Simulation summary

Bi<sub>3</sub>AsO<sub>6</sub> (space group P-1, triclinic), (1-10) face by r2SCAN → surface energy per unit area 0.15 J m⁻²
WHfC<sub>2</sub> (space group I4<sub>1</sub>/amd, tetragonal) by r2SCAN → bulk modulus B 313 GPa
Sn<sub>3</sub>Al<sub>2</sub>Ga<sub>8</sub>Mg<sub>3</sub>P<sub>16</sub> (space group P23, cubic) by derived from HSE06, and from the study of doping limits (r²SCAN, against HSE06's band edges) → separation of the n-type and p-type Fermi-level pinning energies 0.56 eV
Ca2PbSnSi2O10 (space group P21/m) by r2SCAN → modulus of rigidity 50 GPa, Young's modulus E 131 GPa
Os<sub>3</sub>WSc<sub>2</sub> (space group P-3m1, trigonal), (01-11) face by r2SCAN → surface energy per unit area 2.76 J m⁻²
Cu<sub>7</sub>Se<sub>4</sub> (space group P-3m1, trigonal) by PET-MAD corrected by r²SCAN, by classical dynamics (remark: from a line fitted to a curved Arrhenius plot) → Arrhenius barrier E<sub>act</sub> for Cu diffusion in the ideal crystal, by MD with a DFT-corrected force field 0.25 eV
aluminum sulfide (space group R3m, rhombohedral) by vdW-DF3-opt2 → E<sub>f</sub> -1.15 eV atom⁻¹ [observed: Al2S3 (P61): formation enthalpy = -172.9 kcal/mol (298 K, combustion microbomb calorimetry)]
Zr6Pd16Si7 (space group R3m) by r2SCAN → total magnetic moment per atom 0.00 Bohr magnetons per atom
LuPrO<sub>3</sub> perovskite by r2SCAN (remark: 4f levels left out) → theoretical E<sub>gap</sub> 5.04 eV
tungsten diboride (space group Pmmn, orthorhombic) by r2SCAN → cell volume per atom 9.5 Å^3/atom [observed: WB2 (P6/mmm): volume = 8.03 Å³/atom (diffraction)]
BiPm<sub>3</sub>O<sub>6</sub> (space group Ia-3, cubic) by HSE06 (remark: 4f levels left out) → theoretical E<sub>gap</sub> 3.52 eV
Ga<sub>2</sub>ZnSiP<sub>4</sub> (space group I-42m, tetragonal), (102) face by r2SCAN → surface energy per unit area 0.96 J m⁻²
VTiC<sub>2</sub> (space group I4<sub>1</sub>/amd, tetragonal) by r2SCAN → modulus of rigidity 217 GPa, Young's modulus E 522 GPa
CBTSe (space group P3<sub>1</sub>21, trigonal) by r²SCAN+rVV10 → total magnetic moment per atom 0.00 Bohr magnetons per atom
Li<sub>2</sub>As<sub>7</sub>Te<sub>12</sub> (space group C2/m, monoclinic) by r2SCAN → theoretical E<sub>gap</sub> 0.00 eV
Be<sub>2</sub>Pd<sub>3</sub>Ac (space group P6/mmm, hexagonal) by r2SCAN → cell volume per atom 16.2 Å^3/atom
Sr3Ga2O6 (space group I4/mmm), (001) surface, slab: large by the study of adsorption in HSE06 (starting from r²SCAN's structures) → E<sub>ads</sub> of CO (HSE06) -0.14 eV
AlSi<sub>23</sub>C<sub>23</sub>N (space group Cm, monoclinic) by r2SCAN → E<sub>f</sub> -0.33 eV atom⁻¹
AlCo<sub>14</sub> (space group P4<sub>2</sub>/mnm, tetragonal), (001) face by r2SCAN → vacuum work function 4.44 eV
TiAlN<sub>2</sub> (space group R-3m, rhombohedral) by r2SCAN → E<sub>f</sub> -1.57 eV atom⁻¹
Sc<sub>3</sub>AsTe (space group Pnma, orthorhombic) by r2SCAN → E<sub>f</sub> -1.22 eV atom⁻¹
Co<sub>5</sub>Zr<sub>3</sub>Si (space group P-3m1, trigonal) by PBEsol → bulk modulus B 203 GPa
NbPd3Te (space group Pmmn) by r2SCAN → crystallographic density D<sub>x</sub> 9.24 g/cc, energy above the lowest-energy combination of other phases 61 meV/atom, crystal binding energy relative to isolated atoms 4.60 eV atom⁻¹, density of states at the Fermi level 0.44 per eV per atom
Cd<sub>5</sub>ZnOHS<sub>5</sub>Cl (space group Pm, monoclinic), (001) face by r²SCAN+rVV10 → semilocal electron affinity χ = E<sub>vac</sub> − E<sub>C</sub> 5.42 eV, ionization potential (semilocal DFT) 7.22 eV
Pt<sub>3</sub>Ca<sub>7</sub> (space group P6<sub>3</sub>mc, hexagonal) by r2SCAN → total magnetic moment per atom 0.00 Bohr magnetons per atom
In<sub>4</sub>Sr<sub>5</sub> (space group Pnma, orthorhombic) by r2SCAN → crystallographic density D<sub>x</sub> 4.28 g/cc, energy above the lowest-energy combination of other phases 51 meV/atom, crystal binding energy relative to isolated atoms 2.53 eV atom⁻¹, density of states at the Fermi level 0.59 per eV per atom
anti-Ruddlesden-Popper Ba<sub>4</sub>Sb<sub>2</sub>O by HSE06 → theoretical E<sub>g</sub>^dir 1.19 eV
TaPt2 (space group Cmcm), (110) surface by r2SCAN → surface energy per unit area 2.44 J m⁻²
emplectite CuBiS<sub>2</sub>, (013) face by r²SCAN+rVV10 → surface energy per unit area 0.48 J m⁻²
NbRh3Ga2 (space group P4/nmm) by r2SCAN → crystallographic density D<sub>x</sub> 10.43 g/cc, energy above the lowest-energy combination of other phases 5 meV/atom, crystal binding energy relative to isolated atoms 5.43 eV atom⁻¹, density of states at the Fermi level 0.20 per eV per atom
scheelite dysprosium vanadate by r2SCAN → modulus of rigidity 67 GPa, Young's modulus E 175 GPa
CuLaSb (space group P6<sub>3</sub>/mmc, hexagonal) by r2SCAN → modulus of rigidity 45 GPa, Young's modulus E 112 GPa